Calculated properties

Compound & Symmetry & Case & expt. & Method & Remark & Result \\
\hline
MgMoF$_{5}$ & No. 15 & magnesium-site sodium, 1 in 4 & - & PBEsol & not the ground state & net spin moment of the cell 11 μB; largest spin moment on one atom 1.785 μB \\
Ir$_{2}$CoPt & No. 160 & neutral iridium-site vacancy (next to 9 Ir and 3 Pt), 36-atom cell & - & HSE06 & doubtful: the cells may be in different spin or electronic states, so their differences needn't come from the stated change & spin polarisation near the Fermi level 4.88 %; net spin moment of the cell 22.87 μB; largest spin moment on one atom 2.381 μB \\
Mn$_{2}$FeCo$_{2}$Ni$_{7}$ & No. 99 & manganese-site lithium (next to 12 Ni), 1 in 8 & - & r2SCAN & - & density of states within about 0.4 eV of the Fermi level 0.708 states/eV per atom; spin polarisation near the Fermi level -48.68 %; net spin moment of the cell 68.92 μB; largest spin moment on one atom 3.632 μB \\
HfV8W3 & P3m1 & - & - & revTPSS & - & density of states within about 0.4 eV of the Fermi level 0.719 states/eV per atom \\
KMnF$_{3}$ & No. 62 & - & ordered moment = 4.8 μB (for Mn, 10 K, neutron powder diffraction) & PBEsol+U & not the ground state & largest spin moment on one atom 4.672 μB \\
FeTa$_{2}$S$_{6}$ & No. 12 & sheet, 2 layers & - & rVV10 & - & magnetic moment 0.23 μB per atom \\
Ruddlesden-Popper Sr$_{2}$TiO$_{4}$ & - & (001)-oriented surface, 6.3 Å film & - & HSEsol & - & electron affinity 1.61 eV \\
Ba$_{5}$Ca & No. 189 & - & - & PET-OMAD-S (machine-learned potential) & - & formation energy 0.01 eV per atom \\